1. Rb2ZrCl4Br2 (C2/m, No. 12), (010) surface plane, 3.6 Å film: rev-vdW-DF2 calculated smallest direct gap 3.319 eV; vs experiment: bulk Rb2ZrCl4Br2 (alloy, Fm-3m): optical gap 3.78 eV (optical band gap)
2. GeI2 (R-3m), sheet, 1 layer: HSE06 calculated smallest direct gap 3.206 eV, hole mass (harmonic mean over directions) 0.758 m_e; vs experiment: bulk GeI2 (P-3m1): band gap 2.59 eV (optical measurement)
3. AgCuIn2Se4 (I-42m, No. 121): HSEsol calculated smallest direct gap 0.503 eV, hole mass (harmonic mean over directions) 0.171 m_e; vs experiment: AgCuIn2Se4 (alloy, I-42d): band gap 1.09 eV (film, 300 K, optical transmission)
4. K2LiGaAs2 (Cmce, No. 64), (110) surface plane, 4.8 Å film: r2SCAN calculated smallest direct gap 1.356 eV
5. Ba2SbSnP (P21/m), (010) surface, 9.2 Å film: HSE06 calculated smallest direct gap 1.433 eV
6. CaAgSb (Pnma, No. 62), (010) surface plane, 4.6 Å film: LDA calculated smallest direct gap 0.485 eV
7. Ra2TlTaO6 (Fm-3m, No. 225), (110) surface plane, 6.0 Å film: HSE12s calculated smallest direct gap 2.034 eV
8. Bi2Sb4STe8 (Cm), sheet, 1 layer: r2SCAN+D3(BJ) calculated smallest direct gap 1.117 eV
9. Fr2Tl3I5 (C2/m, No. 12), (010) surface plane, 5.1 Å film: HSEsol calculated smallest direct gap 3.946 eV
10. GaTaO4 (gallium orthotantalate) (C2/m, No. 12), (110) surface plane, 3.6 Å film: PBEsol calculated smallest direct gap 3.769 eV
11. Hg3SSe2 (Cmc21, No. 36), (100) surface plane, 6.4 Å film: HSE06 calculated smallest direct gap 1.937 eV
12. CaMg2S3 (P-3m1, No. 164), (11-20) surface plane, 9.4 Å film: HSE06 calculated smallest direct gap 2.836 eV
13. Al2CO (aluminium monoxycarbide) (I-42d, No. 122): GAM calculated smallest direct gap 2.664 eV
14. GaAlB2P4 (Cm), (010) surface, 5.2 Å film: HSE06 calculated smallest direct gap 0.416 eV
15. Ge (germanium) (P42/mnm, No. 136), (100) surface plane, 11.2 Å film, hydrogen-capped: r2SCAN calculated smallest direct gap 1.963 eV
16. Sn4GeS5Se5 (Cm, No. 8), two-dimensional (2D) nanosheet, 1 layer: HSE06+D3 calculated smallest direct gap 1.519 eV
17. K6AsBi (P-6m2, No. 187), (11-20) surface plane, 14.9 Å film: HISS calculated smallest direct gap 0.380 eV
18. ZnP2 (zinc diphosphide) (Pna21, No. 33): HSE06 calculated smallest direct gap 2.562 eV; vs experiment: ZnP2 (P43212): smallest direct gap 2.46 eV (at an unstated temperature)
19. SrTeF6 (C2/m, No. 12), (100) surface plane, 4.5 Å film: LDA calculated smallest direct gap 3.779 eV
20. cubic calcium zirconium hexafluoride, (001) surface plane, 4.3 Å film: PBEsol calculated smallest direct gap 6.138 eV
21. In2PSb (I-42d), (110) surface, 4.4 Å film: HSE06 calculated smallest direct gap 2.258 eV
22. SnPtSSe3 (Cm, No. 8): HSE06+D3 calculated smallest direct gap 1.680 eV
23. ordered Hg0.5Zn0.5Se, thin film exposing the (100) face, about 11 Å thick ({10-10} on the underlying hexagonal axes), with S for the outermost Se: r2SCAN calculated smallest direct gap 1.308 eV
24. K2YO6I (Fm-3m, No. 225): PBEsol calculated smallest direct gap 2.281 eV